KNb5O8 in C2/m / DFT-r2SCAN / ΔEf: -2.49 eV per atom
Li₄Mn₁₁O₂₄ in C2/m / r²SCAN+U / ΔEf: -1.93 eV per atom
BiCu₁₅MgZn₈Ge₇S₃₂ in P-4 / r²SCANh / ΔEf: -0.61 eV per atom
CaAs₂O₆ in P-31m / r²SCAN+rVV10 / ΔEf: -2.00 eV per atom
Ti₆NiSb₆ in P-62m / DFT-r2SCAN / ΔEf: -0.54 eV per atom
β-magnesium sulfate / DFT-HSE06 / ΔEf: -2.03 eV per atom [experiment: formation enthalpy -1290 kJ/mol (powder, 298.15 K, HCl solution calorimetry by Ko and Daut)]
CaCo3 in Cmcm / DFT-r2SCAN / ΔEf: 0.25 eV per atom
Sr₃SnI₂ in C2/m / r²SCAN+rVV10 / ΔEf: -1.34 eV per atom
TaMn₆RuAs₂ in P4mm / DFT-r2SCAN / ΔEf: -0.24 eV per atom
HfTi7O16 in P-42m / DFT-r2SCAN / ΔEf: -3.37 eV per atom
RbNa2Th2Mg4P4N2F in I4/mmm / r²SCAN+rVV10 / ΔEf: -1.39 eV per atom
BaSr₂V₂O₈ in R-3m / DFT-r2SCAN / ΔEf: -3.14 eV per atom